Simulation summary

At the PBEsol level, Y₆In₂GaP₃ in C2/m shows a bulk modulus K of 67 GPa.
At the r2SCAN level, super-Cmcm indium monoantimonide (ε_[100] = +1.2%, uniaxial) shows a density of states within about 0.4 eV of the Fermi energy of 0.384 states/eV per atom, an E_strained − E_unstrained of 1.269 meV per atom and a uniaxial stress σ (positive in tension) of 1.098 GPa.
At the PBEsol level, Zn₂Hg₂Se₃Te in P3m1 shows a Hill-averaged shear modulus G_H of 18.15 GPa, a polycrystalline Young's modulus (Hill) of 48.86 GPa, an elastic stiffness constant C11 of 75.21 GPa, an elastic stiffness constant C12 of 42.07 GPa, an elastic stiffness constant C13 of 35.88 GPa and an elastic stiffness constant C33 of 99.95 GPa.
At the PBEsol level, GeSi₅ in Imm2 (ε_[010] = -1.5%, uniaxial) (remark: doubtful) shows a total (electronic + ionic) dielectric constant of 13.9.
According to PBEsol, Zr2WN3 in P-3m1 has a bulk modulus K of 305 GPa.
According to MN15, RbAgSe in P6₃/mmc (in the RbAgS lattice) has a computed band gap of 2.44 eV.
At the HSE06 level, HfTaAl₄ in F4̄3m shows a bulk modulus K of 140 GPa.
At the PBEsol level, RbCsAg₂Au₂P₂ in C2 (remark: doubtful) shows an electron band mass of 0.17 m_e.
According to PBEsol, ordered MgSe₀.₅Te₀.₅ in P4/mmm (remark: doubtful) has a ⟨ε_∞⟩ of 7.934 and a mean long-wavelength refractive index of 2.817.
According to HSE06, SiN₂ in Pa3̄ (ε_[110] = +1%, uniaxial) has a computed band gap of 6.64 eV.
According to SevenNet-0 (machine-learned potential), TiTa₂C₂ in Immm has a lowest zone-centre optic mode frequency (negative when imaginary) of 122.1 1/cm.
According to r2SCAN+rVV10, Pb2Ge7Si3 in P3m1 has a volume of 24.6 A^3/atom.
According to r2SCAN+D3(BJ), ordered In₂Se₁.₅S₁.₅ in Cm (remark: doubtful) has an electron band mass of 0.44 m_e.
According to HSE06, MgCu₃S₂Te₂ in R3m (remark: doubtful: it includes the strain energy of another functional's geometry) has a formation energy of -0.41 eV/atom.
According to HSE06, Sc₂RuNi in P4/mmm has a lowest zone-centre optic mode frequency (negative when imaginary) of 144.6 1/cm.
At the GFN1-xTB (tight binding) level, rhombohedral boron nitride (ε_[112̄0] = -1.5%, uniaxial) shows a volume of 9.2 A^3/atom. In the lab, unstrained BN (F-43m) shows a volume of 5.91 Å³/atom (diffraction).
According to PBE0, HfSn₅Se₁₂ in C2 (remark: doubtful: it relaxed to a cell whose proportions differ from the given one's by over 8%) has a volume of 37.3 A^3/atom.
At the PBE0 level, BaMg₂O₃ in Immm (-0.8% isotropic strain within the (100) plane) shows a computed band gap of 5.49 eV.
At the PBEsol level, LuSc₂S₃ in P3̄m1 shows an elastic stiffness constant C33 of 151.0 GPa, an elastic stiffness constant C44 of 93.51 GPa, a ħω_p (directional average) of 6.463 eV, a ħω_p,ab of 6.487 eV, a c-axis Drude plasma frequency of 6.414 eV and a directionally averaged resistivity–mean free path product of 9.498 10⁻¹⁶ Ω m².
At the PBEsol level, InAl4Sb4As in R3m shows an elastic stiffness constant C44 of 24.48 GPa, a ν_H of 0.283, a Vickers hardness (empirical model) of 4.080 GPa, a speed of sound (longitudinal, polycrystalline) of 4.452 km/s, a transverse wave speed c_T in a polycrystalline solid of 2.448 km/s and a Debye temperature (elastic) of 264.7 K.
According to PBEsol, TiVGe in I4/mmm has a density of states within about 0.2 eV of the Fermi energy of 0.565 states/eV per atom, a Hill-averaged shear modulus G_H of 63.73 GPa, a polycrystalline Young's modulus (Hill) of 169.2 GPa, an elastic stiffness constant C11 of 198.1 GPa, an elastic stiffness constant C12 of 176.2 GPa and an elastic stiffness constant C13 of 99.96 GPa.
According to PET-MAD-S 1.6 (machine-learned potential), CaTiPt2Ga in I-4m2 has an elastic stiffness constant C44 of 39.93 GPa, a ν_H of 0.357, a speed of sound (longitudinal, polycrystalline) of 4.140 km/s, a transverse wave speed c_T in a polycrystalline solid of 1.952 km/s and a Debye temperature (elastic) of 244.2 K.
According to PBEsol, hexagonal tripotassium bismuthide in P6₃/mmc has a Hill-averaged shear modulus G_H of 5.86 GPa, a polycrystalline Young's modulus (Hill) of 15.06 GPa, an elastic stiffness constant C11 of 21.48 GPa, an elastic stiffness constant C12 of 10.90 GPa, an elastic stiffness constant C13 of 3.65 GPa and an elastic stiffness constant C33 of 26.19 GPa.
At the r2SCAN level, TaV₂N₃ in P4/mmm (in the TaNb₂N₃ lattice) (remark: doubtful) shows a lowest zone-centre optic mode frequency (negative when imaginary) of -109.2 1/cm.
At the r2SCAN level, Cs₄Li₄Te₃Se in I4mm shows a lowest zone-centre optic mode frequency (negative when imaginary) of 43.93 1/cm, a ⟨ε_∞⟩ of 4.212, a mean long-wavelength refractive index of 2.052 and an optical anisotropy Δn (n_e − n_o) of -0.083.
At the HSE06 level, Na₂AuCuSe₂ in C2/m shows a computed band gap of 1.44 eV.
According to r2SCAN, TaRuPt₄ in F4̄3m (remark: without LO-TO splitting) has a highest-frequency Γ mode without LO–TO splitting of 311 1/cm.
At the r2SCAN+rVV10 level, PtSnTe₃S in P3m1 (ε_[112̄0] = +1%, uniaxial) shows a density of states within about 0.2 eV of the Fermi energy of 0.347 states/eV per atom, an E_strained − E_unstrained of 0.370 meV per atom and a uniaxial stress σ (positive in tension) of 0.546 GPa.
At the r2SCAN level, ordered ZnS₀.₄Se₀.₆ in Imm2 (ε_[010] = -1.2%, uniaxial) shows a longest S bond length in the first coordination shell of 2.356 Å and a strain averaged over the two transverse directions of 0.348 %.
According to SevenNet-0 (machine-learned potential), W₃Al₄ in I4/mmm has a volume of 15.2 A^3/atom.
At the r2SCAN+D3(BJ)-ATM level, Zn₂Zr₃O₈ in C2/m (remark: doubtful: it includes the strain energy of another functional's geometry) shows a formation energy of -2.91 eV/atom.
At the HISS level, TaNb4N5 in P-6m2 shows a density of states within about 0.2 eV of the Fermi energy of 0.023 states/eV per atom.